Q: What does r2SCAN give for HfZnBi (space group I4/mmm) (on the lattice of TiZnBi)?
A: The frequency of the lowest Γ-point optical mode (negative values denote imaginary frequencies) is 69.17 cm-1.

Q: What does r2SCAN give for W2AuPd3 (space group Pmm2)?
A: The frequency of the lowest Γ-point optical mode (negative values denote imaginary frequencies) is 69.88 cm-1.

Q: What does BLYP give for InAl2BP4 (space group R3m, rhombohedral) (remark: doubtful: it includes the strain energy of another functional's geometry)?
A: The formation enthalpy is -0.34 eV/atom.

Q: What does HSE06 give for LiRbHgTe (space group F-43m, cubic)?
A: The strong-absorption onset (α = 10 μm⁻¹) is 2.534 eV, the reflectivity R(λ = 589 nm) is 27.63 %, the real refractive index (589 nm) is 3.215, the k at 589 nm is 0.069, the real refractive index (193 nm) is 1.785 and the k at 193 nm is 1.553.

Q: What does HSE06 give for Ca2La2Rh (space group P4/mmm, tetragonal)?
A: The calculated bandgap is 0.00 eV.

Task: estimate the PBE0 result for Ba2H3Br (space group P-3m1, trigonal) (+3% shear strain between [11-20] and [1-100]).
Answer: calculated lowest direct band-gap energy E_dir 4.106 eV

Q: What does PBEsol give for HfZr3Ag8 (space group Immm) (on the lattice of HfZr3Pd8)?
A: The DOS within ~0.4 eV of EF is 0.463 states/eV per atom.

Task: estimate the OFR2 result for C15 NbCo2 (space group Fd-3m, cubic) (+3% biaxial strain in the (001) plane).
Answer: volume per atom 12.6 Å³/atom
As measured, unstrained NbCo2 (Fd-3m) has a volume of 12.95 Å³/atom (diffraction).

Q: What does PBEsol give for Zr4CN3 (space group Pmmm, orthorhombic) (remark: without LO-TO splitting)?
A: The highest Γ-point phonon frequency is 582 cm-1.

Task: estimate the r2SCAN result for SrZnO2 (space group R-3m, rhombohedral) (+2% biaxial strain in the (10-10) plane).
Answer: frequency of the lowest Γ-point optical mode (negative values denote imaginary frequencies) 115.6 cm-1, average high-frequency dielectric constant 3.180 and n∞ (orientational average) 1.783

Q: What does DD-RSH-CAM give for In2GaP3 (space group P3m1) (-2.25% biaxial strain in the (0001) plane)?
A: The calculated lowest direct band-gap energy E_dir is 1.392 eV.

Q: What does mTASK give for MgCdTe2 (space group Cm)?
A: The calculated bandgap is 3.23 eV.

Q: What does HSE06 give for BaPtSi3 (space group I4mm)?
A: The volume per atom is 19.4 Å³/atom.

Task: estimate the r2SCAN result for RuCu4Al3 (space group P3m1, trigonal).
Answer: phonon resistivity ρph perpendicular to c at room temperature 36.19 uOhm cm, phonon-limited electrical resistivity ρc at room temperature 35.72 uOhm cm, electron-phonon coupling strength λ 1.047 and electron mean free path at room temperature 5.308 nm

Task: estimate the PBEsol result for CoNi3Si8 (space group Pm-3m, cubic) (-2.25% uniaxial strain along [110], other dimensions held).
Answer: electron-phonon coupling strength λ 0.167 and electron mean free path at room temperature 27.31 nm

Task: estimate the PBEsol result for HfPdZnSi2 (space group I-4m2, tetragonal).
Answer: DOS within ~0.2 eV of EF 0.268 states/eV per atom, isotropic shear modulus μ (Hill approximation) 53.54 GPa, VRH Young's modulus 144.3 GPa, c11 213.3 GPa, c12 133.0 GPa and c13 123.8 GPa

Task: estimate the LDA result for RbAgZnO2 (space group I4mm, tetragonal) (on the lattice of RbKZnO2) (remark: doubtful: the gap is so narrow that the bands may be crossed or inverted).
Answer: calculated bandgap 0.04 eV

Q: What does rev-vdW-DF2 give for CaSn2N2 (space group R-3m)?
A: The me* is 1.22 m₀.

Task: estimate the HSE06 result for RuNiSi2 (space group Cm, monoclinic).
Answer: calculated bandgap 0.00 eV

Q: What does PBEsol give for Bi3O4Br (space group P4/mmm, tetragonal)?
A: The calculated bandgap is 0.78 eV.

Q: What does HSE06 give for Ca4N2HCl (space group R-3m, rhombohedral) (remark: doubtful)?
A: The hole conductivity effective mass (directional harmonic mean) is 2.707 m₀.

Q: What does rev-vdW-DF2 give for Au4CuSn (space group Cmmm) (remark: doubtful: it includes the strain energy of another functional's geometry)?
A: The formation enthalpy is 0.05 eV/atom.

Q: What does HSE06 give for HfNb2Ti3N6 (space group P312, trigonal)?
A: The calculated bandgap is 0.00 eV.

Task: estimate the PBEsol result for MnPt2 (space group Immm, orthorhombic) (remark: not the ground state).
Answer: νH 0.342, longitudinal wave speed cL in a polycrystal 4.251 km/s, polycrystalline transverse sound velocity 2.085 km/s and Debye temperature (elastic) 287.2 K